DFT results

When a Zn substitutional on Si (Zn_Si) in tetragonal SiS₂ (No. 122) (1 out of 8) is calculated with rSCAN, the computed largest energy gap near the Fermi level is 3.225 eV and the computed HOMO-LUMO energy gap ΔEHL is 0.000 eV.

When a neutral O-site vacancy (V_O) (site 1 of 2) in orthorhombic CoN₂O₂I (No. 62) (48-site supercell) is calculated with HSE06+D3(BJ), the computed largest energy gap near the Fermi level is 2.036 eV and the computed HOMO-LUMO energy gap ΔEHL is 2.036 eV.

We ran r²SCAN on a B substitutional on Fe (B_Fe) in rhombohedral BiFeO₃ (1 out of 8) and found that its computed largest energy gap near the Fermi level is 1.847 eV and its computed HOMO-LUMO energy gap ΔEHL is 1.847 eV.

We ran HISS on a neutral O-site vacancy (V_O) (site 1 of 4) in orthorhombic barium calcium tin oxide BaCaSn₂O₆ (No. 31) (40-site supercell) and found that its computed largest energy gap near the Fermi level is 2.397 eV and its computed HOMO-LUMO energy gap ΔEHL is 1.752 eV.

When a Sb substitutional on Bi (Sb_Bi) in trigonal CsGeBiBr₆ (No. 149) (25% Sb doping) is calculated with HSE06, the computed largest energy gap near the Fermi level is 3.463 eV and the computed HOMO-LUMO energy gap ΔEHL is 3.463 eV.

We ran HSE06 on the neutral S self-interstitial (Sᵢ) in rhombohedral manganese chromium aluminum sulfide Mn₂Cr₃AlS₈ (No. 166) (28-site supercell) and found that its computed largest energy gap near the Fermi level is 1.599 eV, its computed HOMO-LUMO energy gap ΔEHL is 1.599 eV, its net μ_spin per cell is 2 μB and its largest on-site spin moment is 4.421 μB.

We ran HSE06 on a Bi substitutional on Ge (Bi_Ge) in rhombohedral Ge₃Si₃N₈ (No. 146) (1 out of 6) and found that its computed largest energy gap near the Fermi level is 1.278 eV, its computed HOMO-LUMO energy gap ΔEHL is 0.961 eV, its net μ_spin per cell is 1 μB and its largest on-site spin moment is 0.233 μB.

We ran GGA-PBEsol on an As substitutional on Sb (As_Sb) (next to 3 Al and 1 In) in monoclinic In₄Al₃P₅Sb₂ (No. 8) (1 out of 4) (remark: doubtful: it relaxed to a cell whose proportions differ from the given one's by over 8%) and found that its computed largest energy gap near the Fermi level is 0.420 eV and its computed HOMO-LUMO energy gap ΔEHL is 0.420 eV.

We ran HSE06 on a Si substitutional on Ga (Si_Ga) (site 1 of 2) in monoclinic strontium gallium antimonide Sr₃GaSb₃ (No. 14) (1 out of 8) and found that its computed largest energy gap near the Fermi level is 0.722 eV and its computed HOMO-LUMO energy gap ΔEHL is 0.000 eV.

When BiS2 (C2/m) is calculated with r²SCAN+D3(BJ), the computed largest energy gap near the Fermi level is 1.329 eV and the computed HOMO-LUMO energy gap ΔEHL is 1.329 eV. Measurements on it find a band gap of 1.1 eV (monoclinic high-pressure phase, powder, UV-Vis-NIR spectroscopy).

We ran GW (G0W0@r²SCAN) on Ca3C3Cl2 (Cmcm) and found that its computed largest energy gap near the Fermi level is 2.659 eV and its computed HOMO-LUMO energy gap ΔEHL is 2.659 eV.

We ran HSE06 on zinc-blende MgSe (F-43m) and found that its computed largest energy gap near the Fermi level is 3.667 eV and its computed HOMO-LUMO energy gap ΔEHL is 3.667 eV. In the lab, it shows a band gap of 4.05 eV (zinc blende, 300 K).

When a neutral Sb-site vacancy (V_Sb) (site 2 of 2) in orthorhombic Al₃PAsSb (No. 21) (72-site supercell) is calculated with HSE06, the computed largest energy gap near the Fermi level is 1.444 eV and the computed HOMO-LUMO energy gap ΔEHL is 0.000 eV.

We ran PBE0 on orthorhombic MgZnGa₂Al₂O₈ (No. 44) and found that its computed largest energy gap near the Fermi level is 6.154 eV and its computed HOMO-LUMO energy gap ΔEHL is 6.154 eV.

When an As substitutional on S (As_S) (site 2 of 4) in monoclinic rubidium indium sulfide RbIn₅S₈ (No. 12) (6.25% As doping) is calculated with HSE06, the computed largest energy gap near the Fermi level is 1.473 eV and the computed HOMO-LUMO energy gap ΔEHL is 0.000 eV.

We ran HSE06 on Sb substituting for P (site 3 of 4) in In4Al3P4As3 (Cm) (1 in 12) and found that its computed largest energy gap near the Fermi level is 1.535 eV and its computed HOMO-LUMO energy gap ΔEHL is 1.535 eV.